{"formula": "B1 lanthanum phosphide", "xc": "r2SCAN+rVV10", "formation energy from the elements [eV atom⁻¹]": -1.82, "lab value": "formation enthalpy = -72.2 kcal/mol, or -1.57 eV/atom (NaCl type)"}
{"formula": "strontium nitride chloride", "sg": "R3̄m", "xc": "evGW0", "calculated band gap [eV]": 3.40}
{"formula": "Ruddlesden-Popper Ba₂ZrO₄", "sg": "I4/mmm", "xc": "DFT (r2SCAN)", "V/N [Å3/atom]": 16.9, "lab value": "volume = 17.16 Å³/atom (diffraction)"}
{"formula": "VCrFeSb3", "sg": "R3c", "xc": "DFT (r2SCAN)", "shear modulus [GPa]": 42, "Young's modulus E [GPa]": 106}
{"formula": "iodine pentoxide", "sg": "P1̄", "xc": "r2SCAN+D4", "ρ_calc [g/cm^3]": 4.65, "decomposition energy ΔEd (compound minus competing phases) [meV per atom]": 74, "lab value": "I4O10 (P21/c): density = 4.98 g/cm³ (298 K)"}
{"formula": "manganese(II) chloride", "sg": "I4̄2d", "xc": "DFT (r2SCAN)", "formation energy from the elements [eV atom⁻¹]": -1.56, "lab value": "MnCl2 (trigonal, R-3m): formation enthalpy = -481 kJ/mol (298 K)"}
{"formula": "Y₃PtIn₅", "sg": "P6̄2m", "case": "spin-restricted", "xc": "DFT (r2SCAN)", "formation energy from the elements [eV atom⁻¹]": -0.79}
{"formula": "GdPt", "sg": "Cmcm", "xc": "DFT (r2SCAN)", "ρ_calc [g/cm^3]": 12.90, "E_coh per atom [eV atom⁻¹]": 6.13, "total density of states (TDOS) at EF [per eV per atom]": 0.63}
{"formula": "beryllium fluoride", "sg": "I2₁3", "xc": "DFT (r2SCAN)", "magnetic moment per atom [μB per atom]": 0.00}
{"formula": "CsSiI₃", "sg": "R3m", "xc": "hybrid DFT (HSE06)", "calculated band gap [eV]": 1.02}
{"formula": "La₄Ag₆O₄Se₅", "sg": "I4/mmm", "xc": "DFT (r2SCAN)", "formation energy from the elements [eV atom⁻¹]": -1.88}
{"formula": "Ca₂AlSbO₆", "sg": "Fm3̄m", "xc": "DFT (PBE)", "compression modulus [GPa]": 162}
{"formula": "Li₅Mn₄O₁₀", "sg": "P1", "xc": "r2SCAN+U", "site magnetic moment (max.) [Bohr magnetons]": 3.26, "net magnetization [T]": 0.00, "lowest energy among non-FM spin configurations, referenced to FM [meV per magnetic atom]": -2}
{"formula": "SrLa₃Fe₄O₁₂", "sg": "Pm", "xc": "r2SCAN+U", "V/N [Å3/atom]": 12.0}
{"formula": "KLiF2", "sg": "Cmce", "xc": "r2SCAN+rVV10", "V/N [Å3/atom]": 14.0}
{"formula": "double perovskite LiBa₂OsO₆", "xc": "DFT (r2SCAN)", "ρ_calc [g/cm^3]": 7.10, "decomposition energy ΔEd (compound minus competing phases) [meV per atom]": -71, "E_coh per atom [eV atom⁻¹]": 5.34, "total density of states (TDOS) at EF [per eV per atom]": 0.37}